{"formula": "N5 Nb3 Ta1 V1", "sg": "R3m", "case": "pressurized to 6 GPa", "xc": "TPSS", "D(E) averaged from about 0.2 eV below to about 0.2 eV above EF [states/eV per atom]": 0.526}
{"formula": "purple plague (AuAl2)", "sg": "Fm-3m", "case": "+0.5% uniaxial strain along [111]", "xc": "LAK", "D(E) averaged from about 0.2 eV below to about 0.2 eV above EF [states/eV per atom]": 0.294, "mean Fermi velocity ⟨vF⟩ [10⁵ m/s]": 11.29, "elastic strain energy [meV per atom]": 0.214, "stress along the uniaxial loading direction (positive for tension) [GPa]": 0.761}
{"formula": "AgCu2In", "sg": "F-43m", "xc": "r2SCAN+rVV10", "D(E) averaged from about 0.2 eV below to about 0.2 eV above EF [states/eV per atom]": 0.258, "mean Fermi velocity ⟨vF⟩ [10⁵ m/s]": 13.37}
{"formula": "Ti2TaW3", "sg": "P3m1", "case": "+1.6% biaxial strain in the (0001) plane", "xc": "r2SCAN", "D(E) averaged from about 0.2 eV below to about 0.2 eV above EF [states/eV per atom]": 1.020, "elastic strain energy [meV per atom]": 8.698, "⟨σ∥⟩ (tension positive) [GPa]": 5.302}
{"formula": "Al3 As3 In2 N2", "sg": "R3m", "case": "pressurized to 2 GPa", "xc": "LDA", "D(E) averaged from about 0.2 eV below to about 0.2 eV above EF [states/eV per atom]": 0.073}
{"formula": "Cu3Ge", "sg": "P-6m2", "case": "-0.75% biaxial strain in the (0001) plane", "xc": "PBE", "D(E) averaged from about 0.2 eV below to about 0.2 eV above EF [states/eV per atom]": 0.290, "mean Fermi velocity ⟨vF⟩ [10⁵ m/s]": 10.12, "⟨σ∥⟩ (tension positive) [GPa]": -1.457}
{"formula": "MoZn7", "sg": "Fm-3m", "xc": "revTPSS", "D(E) averaged from about 0.2 eV below to about 0.2 eV above EF [states/eV per atom]": 0.288}
{"formula": "Ni1 Sn8 Zn1", "sg": "C222", "xc": "LDA", "D(E) averaged from about 0.2 eV below to about 0.2 eV above EF [states/eV per atom]": 0.493}
{"formula": "Co3 Ru3 Ta1 W1", "sg": "P4mm", "case": "ε_biax = -0.75% in the (001) plane", "xc": "PBEsol+SOC", "D(E) averaged from about 0.2 eV below to about 0.2 eV above EF [states/eV per atom]": 0.871}
{"formula": "TiW3", "sg": "P2/m", "case": "-1.5% uniaxial strain along [001]", "xc": "PBEsol", "D(E) averaged from about 0.2 eV below to about 0.2 eV above EF [states/eV per atom]": 0.821}
{"formula": "Ir1 Pt2", "sg": "Immm", "case": "+3% biaxial strain parallel to (001), zero out-of-plane strain", "xc": "revTPSS", "remark": "doubtful: the average over energy may be far from the value at the Fermi level itself, and can even change the other way", "D(E) averaged from about 0.2 eV below to about 0.2 eV above EF [states/eV per atom]": 1.838}
{"formula": "Al1 Bi2 O6 Ru1", "sg": "R3", "xc": "PBEsol", "D(E) averaged from about 0.2 eV below to about 0.2 eV above EF [states/eV per atom]": 0.479, "spin polarisation of the electronic states near the Fermi level [%]": -86.14, "highest spin moment of any atom [Bohr magnetons]": 0.660}
{"formula": "As2 Be1 Ce2 Te1", "sg": "P-6m2", "case": "pressurized to 3 GPa", "xc": "RPBE+D3", "remark": "doubtful", "D(E) averaged from about 0.2 eV below to about 0.2 eV above EF [states/eV per atom]": 1.876, "spin polarisation of the electronic states near the Fermi level [%]": 95.69}
{"formula": "S6 Sn2 Ta1", "sg": "P-3m1", "xc": "PBE", "D(E) averaged from about 0.2 eV below to about 0.2 eV above EF [states/eV per atom]": 0.239}
{"formula": "Ba2 Hf2 Se3 Te3", "sg": "P-6m2", "case": "pressurized to 4 GPa", "xc": "PBE", "D(E) averaged from about 0.2 eV below to about 0.2 eV above EF [states/eV per atom]": 0.301}
{"formula": "ordered Ta0.2Nb0.8N", "sg": "R-3m", "case": "pressurized to 12 GPa", "xc": "r2SCAN+rVV10", "D(E) averaged from about 0.2 eV below to about 0.2 eV above EF [states/eV per atom]": 0.449}
{"formula": "Fe1 Ni5 Sn2", "sg": "Amm2", "case": "pressurized to 15 GPa", "xc": "rVV10", "D(E) averaged from about 0.2 eV below to about 0.2 eV above EF [states/eV per atom]": 0.728, "spin polarisation of the electronic states near the Fermi level [%]": -37.76, "highest spin moment of any atom [Bohr magnetons]": 2.073}
{"formula": "Mn1 V1", "sg": "Pm-3m", "xc": "PBE", "D(E) averaged from about 0.2 eV below to about 0.2 eV above EF [states/eV per atom]": 0.372, "mean Fermi velocity ⟨vF⟩ [10⁵ m/s]": 4.808, "Voigt–Reuss–Hill shear modulus [GPa]": 116.2, "modulus of elasticity (Hill average) [GPa]": 300.1, "elastic stiffness c11 [GPa]": 481.3, "elastic stiffness c12 [GPa]": 119.8}
{"formula": "Mg1 Sn3", "sg": "P6_3/mmc", "xc": "r2SCAN", "remark": "doubtful: the k-mesh, or the interpolation on it, may be too coarse", "D(E) averaged from about 0.2 eV below to about 0.2 eV above EF [states/eV per atom]": 0.515}
{"formula": "In2AuSb3", "sg": "Imm2", "case": "on the lattice of In2GaSb3", "xc": "PBE+D3", "D(E) averaged from about 0.2 eV below to about 0.2 eV above EF [states/eV per atom]": 0.550}
{"formula": "Mo1 Nb1 S4", "case": "two-dimensional (2D) nanosheet, in-plane uniaxial ε = +3%, ⊥ shortest lattice translation", "xc": "PW91", "D(E) averaged from about 0.2 eV below to about 0.2 eV above EF [states/eV per atom]": 0.487, "elastic strain energy [meV per atom]": 8.655, "uniaxial stress (tension positive) [N/m]": 3.036}
{"formula": "Ge1 In2 Mn1 Te5", "sg": "P3m1", "xc": "PBEsol", "D(E) averaged from about 0.2 eV below to about 0.2 eV above EF [states/eV per atom]": 0.391, "spin polarisation of the electronic states near the Fermi level [%]": 15.28, "highest spin moment of any atom [Bohr magnetons]": 4.244}
{"formula": "Ag1 Zn1", "sg": "Pm-3m", "case": "with the lattice vectors of HfZn", "xc": "optB88-vdW", "D(E) averaged from about 0.2 eV below to about 0.2 eV above EF [states/eV per atom]": 0.272, "mean Fermi velocity ⟨vF⟩ [10⁵ m/s]": 14.30, "Voigt–Reuss–Hill shear modulus [GPa]": 10.46, "modulus of elasticity (Hill average) [GPa]": 29.24, "elastic stiffness c11 [GPa]": 49.33, "elastic stiffness c12 [GPa]": 46.86, "expt.": "unstrained Ag1 Zn1 (Pm-3m): C11 101.9 GPa (ultrasonic pulse-echo data of Matsuo 1980)"}
{"formula": "Ge4 Si2 Ti2 W1", "sg": "C2", "xc": "WC", "D(E) averaged from about 0.2 eV below to about 0.2 eV above EF [states/eV per atom]": 0.305}
{"formula": "AlSb", "sg": "Cm", "case": "started as P1", "xc": "PBEsol", "D(E) averaged from about 0.2 eV below to about 0.2 eV above EF [states/eV per atom]": 0.475}
{"formula": "Ba2ZrRuO6", "sg": "Fm-3m", "xc": "RPBE", "D(E) averaged from about 0.2 eV below to about 0.2 eV above EF [states/eV per atom]": 0.281, "spin polarisation of the electronic states near the Fermi level [%]": -99.53, "highest spin moment of any atom [Bohr magnetons]": 1.112}
{"formula": "Au2 Ge2 Te5", "sg": "P-3m1", "xc": "LDA", "remark": "doubtful", "D(E) averaged from about 0.2 eV below to about 0.2 eV above EF [states/eV per atom]": 0.410}
{"formula": "Ca1 Zn5", "sg": "P6/mmm", "xc": "PBE+D3(BJ)", "D(E) averaged from about 0.2 eV below to about 0.2 eV above EF [states/eV per atom]": 0.344}
{"formula": "shandite-type Ni3Pb2Se2", "sg": "R-3m", "case": "ε_biax = +0.75% in the (10-10) plane", "xc": "PBE", "D(E) averaged from about 0.2 eV below to about 0.2 eV above EF [states/eV per atom]": 0.550, "elastic strain energy [meV per atom]": 0.542, "⟨σ∥⟩ (tension positive) [GPa]": 0.556}
{"formula": "Mo1 Re1 S4", "sg": "P-6m2", "xc": "PBE", "D(E) averaged from about 0.2 eV below to about 0.2 eV above EF [states/eV per atom]": 0.556}
{"formula": "Ge2 Mo1 Nb1 Si2", "sg": "F222", "case": "-1.5% axial strain in the [100] direction", "xc": "PBE", "D(E) averaged from about 0.2 eV below to about 0.2 eV above EF [states/eV per atom]": 0.465, "elastic strain energy [meV per atom]": 3.239, "stress along the uniaxial loading direction (positive for tension) [GPa]": -4.539}
{"formula": "Co1 Ti1", "sg": "Pm-3m", "case": "ε_biax = -1.5% in the (001) plane", "xc": "PBEsol", "D(E) averaged from about 0.2 eV below to about 0.2 eV above EF [states/eV per atom]": 1.186, "mean Fermi velocity ⟨vF⟩ [10⁵ m/s]": 3.199, "spin polarisation of the electronic states near the Fermi level [%]": 6.99, "highest spin moment of any atom [Bohr magnetons]": 0.536, "elastic strain energy [meV per atom]": 2.367, "⟨σ∥⟩ (tension positive) [GPa]": -1.109}